First-principles data

rock-salt InN (Fm-3m, #225); PBE; lattice parameter a: 4.708 Å; D_calc: 8.198 g/cm3; mean nearest-neighbour distance: 2.354 Å; average distance from In to its 6 nearest neighbors: 2.354 Å; vs measured: InN (hexagonal, P63mc): density = 6.88 g/cm³ (298 K)
ordered Cs0.25Rb0.75H (Pm-3m, #221); PBEsol; lattice parameter a: 6.013 Å
CaSrF4 (R-3m), La substituting for Ca, 1 in 4; PBEsol; lattice parameter a: 4.018 Å; c-axis lattice parameter: 19.69 Å; average distance from the impurity site to the 8 nearest atoms: 2.439 Å; relative change in volume per atom: 4.403 %
InGaSbAs (R3m, #160); r²SCAN; lattice parameter a: 4.327 Å; c-axis lattice parameter: 21.42 Å
CdZn3S3Te (Cm, #8); PBEsol; lattice parameter a: 6.916 Å; unit cell dimension b: 3.994 Å; c-axis lattice parameter: 13.35 Å; D_calc: 4.867 g/cm3; mean nearest-neighbour distance: 2.388 Å; average distance from Te to its 4 nearest neighbors: 2.566 Å
MnPdGe (P-62m, #189), Mo dopant on a Mn site, sublattice concentration 1/9; PBEsol; lattice parameter a: 7.054 Å; c-axis lattice parameter: 2.990 Å; average distance from the impurity site to the 13 nearest atoms: 2.809 Å; relative change in volume per atom: 1.026 %
tetragonal perovskite CsAgF3; PBE; lattice parameter a: 6.540 Å; c-axis lattice parameter: 8.790 Å; vs measured: a = 6.489, c = 8.52 Å (powder, X-ray diffraction)
TiSiC2 (Cm), P substituting for C (site 8 of 8), 1 in 24; r²SCAN; lattice parameter a: 5.552 Å; unit cell dimension b: 3.205 Å; c-axis lattice parameter: 21.54 Å; average distance from the impurity site to the 4 nearest atoms: 2.328 Å; relative change in volume per atom: 2.067 %
WSeTe (P3m1), Sc substituting for W (site 1 of 4), 1 in 12; PBE+D3(BJ); lattice parameter a: 3.424 Å; c-axis lattice parameter: 26.22 Å; average distance from the impurity site to the 6 nearest atoms: 2.665 Å; relative change in volume per atom: 1.529 %
In3NP2 (P3m1); r²SCAN; lattice parameter a: 3.964 Å; c-axis lattice parameter: 9.779 Å; D_calc: 5.245 g/cm3; mean nearest-neighbour distance: 2.362 Å; shortest nearest-neighbor distance: 2.170 Å
In2Ga2P3As (R3m), Se substituting for P (next to 3 Ga and 1 In), 1 in 12; r²SCAN; lattice parameter a: 4.086 Å; c-axis lattice parameter: 39.88 Å; average distance from the impurity site to the 4 nearest atoms: 2.653 Å; relative change in volume per atom: 1.962 %
CdZn4S4Te (Cm), Al substituting for Zn (site 2 of 4), 1 in 12; PBE; lattice parameter a: 7.014 Å; unit cell dimension b: 4.046 Å; c-axis lattice parameter: 16.66 Å; average distance from the impurity site to the 4 nearest atoms: 2.424 Å; relative change in volume per atom: 1.192 %
CuAl5 (P-3m1, #164); PBEsol; lattice parameter a: 2.809 Å; c-axis lattice parameter: 26.86 Å
PbSnSSe (R3m, #160); PBE; lattice parameter a: 4.258 Å; c-axis lattice parameter: 20.99 Å; D_calc: 6.606 g/cm3; mean nearest-neighbour distance: 2.948 Å; shortest nearest-neighbor distance: 2.936 Å
hcp Au; PBE; lattice parameter a: 2.912 Å; c-axis lattice parameter: 4.897 Å; D_calc: 18.19 g/cm3; mean nearest-neighbour distance: 2.912 Å; shortest nearest-neighbor distance: 2.912 Å; vs measured: a = 2.9, c = 4.88 Å (diffraction); Au (ccp, Fm-3m): density = 19.32 g/cm³ (293 K)
ZnS (P42/mnm, #136); PBEsol; lattice parameter a: 6.514 Å; c-axis lattice parameter: 3.809 Å
ordered In0.8Ga0.2Sb (R3m, #160), Te dopant on a Sb site (site 1 of 5), with 6.67% tellurium; PBE; lattice parameter a: 4.657 Å; c-axis lattice parameter: 57.04 Å; average distance from the impurity site to the 4 nearest atoms: 2.981 Å; relative change in volume per atom: 1.308 %
BiSbSeTe2 (Pm); PBE+D3(BJ); lattice parameter a: 7.334 Å; unit cell dimension b: 4.242 Å; c-axis lattice parameter: 10.21 Å; D_calc: 7.131 g/cm3; mean nearest-neighbour distance: 2.964 Å; cell angle beta (conventional cell): 102.9 °
Li3Ga2 (R-3m, #166); PBEsol; lattice parameter a: 4.342 Å; c-axis lattice parameter: 13.79 Å; D_calc: 3.546 g/cm3; mean nearest-neighbour distance: 2.660 Å; shortest nearest-neighbor distance: 2.654 Å; vs measured: a = 4.367, c = 13.896 Å (diffraction)
rutile RuO2, Sn dopant on a Ru site, sublattice concentration 1/8; PBEsol; lattice parameter a: 4.509 Å; c-axis lattice parameter: 3.113 Å; average distance from the impurity site to the 6 nearest atoms: 2.055 Å; relative change in volume per atom: 2.518 %
Bi2Sb2SeTe5 (P-1, #2), Pb dopant on a Bi site, sublattice concentration 1/6; PBE+D3(BJ); lattice parameter a: 4.291 Å; unit cell dimension b: 7.393 Å; c-axis lattice parameter: 10.26 Å; average distance from the impurity site to the 6 nearest atoms: 3.139 Å; relative change in volume per atom: -0.689 %
LiAlO2 (P3m1, #156); PBEsol; lattice parameter a: 3.047 Å; c-axis lattice parameter: 4.951 Å
Zn2SeTe (P3m1); PBEsol; lattice parameter a: 4.135 Å; c-axis lattice parameter: 6.791 Å
ScNb2VB4 (Amm2, #38); PBE; lattice parameter a: 6.218 Å; unit cell dimension b: 3.307 Å; c-axis lattice parameter: 8.720 Å; D_calc: 6.019 g/cm3; mean nearest-neighbour distance: 2.100 Å; shortest nearest-neighbor distance: 1.793 Å
MnCoPdNi (Pmm2, #25); PBE; lattice parameter a: 2.680 Å; unit cell dimension b: 3.613 Å; c-axis lattice parameter: 5.297 Å; D_calc: 9.032 g/cm3; mean nearest-neighbour distance: 2.500 Å; shortest nearest-neighbor distance: 2.453 Å
HfTe2, Sb dopant on a Te site in a sheet, sublattice concentration 1/24; PBE; lattice parameter a: 3.975 Å; out-of-plane distance between the outermost atoms: 3.615 Å; average distance from the impurity site to the 3 nearest atoms: 2.870 Å; ΔA_atom/A_atom: -0.396 %
cubic CoGe, Cu dopant on a Co site, with 25% copper; PBE; lattice parameter a: 4.699 Å; average distance from the impurity site to the 13 nearest atoms: 2.688 Å; relative change in volume per atom: 4.160 %
Mg2Zn2S3Te (Amm2, #38); PBE; lattice parameter a: 4.051 Å; unit cell dimension b: 8.191 Å; c-axis lattice parameter: 11.55 Å
PdTeSe (P3m1); PBEsol; lattice parameter a: 3.897 Å; c-axis lattice parameter: 4.856 Å; D_calc: 8.137 g/cm3; mean nearest-neighbour distance: 2.599 Å; shortest nearest-neighbor distance: 2.574 Å
LiTlGe (P63mc, #186), Sn dopant on a Tl site, with 25% tin; PBEsol; lattice parameter a: 4.552 Å; c-axis lattice parameter: 7.239 Å; average distance from the impurity site to the 10 nearest atoms: 3.055 Å; relative change in volume per atom: 0.465 %
ordered Hf0.5Ti0.5Si2 (F222, #22); PBEsol; lattice parameter a: 4.894 Å; unit cell dimension b: 8.379 Å; c-axis lattice parameter: 8.689 Å
LiGeSi (R3m); PBE; lattice parameter a: 3.871 Å; c-axis lattice parameter: 13.32 Å; D_calc: 3.103 g/cm3; mean nearest-neighbour distance: 2.524 Å; shortest nearest-neighbor distance: 2.435 Å